K3CrO8 (I-42m): theory against experiment

Lattice constant a: expt.: 6.71 Å (tetragonal); 6.694 Å (173 K, diffraction); 6.703 Å (X-ray diffraction); 6.705 Å (powder X-ray diffraction) | calculated: PBEsol 6.681 Å; r²SCAN 6.695 Å
Lattice constant c: expt.: 7.62 Å (tetragonal); 7.631 Å (powder X-ray diffraction); 7.574 Å (173 K, diffraction) | calculated: PBEsol 7.562 Å; r²SCAN 7.545 Å
Volume: expt.: 14.14 Å³/atom (173 K, diffraction) | calculated: SevenNet-0+D3(BJ) (machine-learned potential) 14.44 Å³/atom; PBEsol 14.06 Å³/atom; r²SCAN 14.11 Å³/atom; LDA+U 13.05 Å³/atom; HSE06 14.56 Å³/atom; AM05 14.54 Å³/atom; vdW-DF2 14.98 Å³/atom; PBE 15.06 Å³/atom; r2SCAN+U 14.12 Å³/atom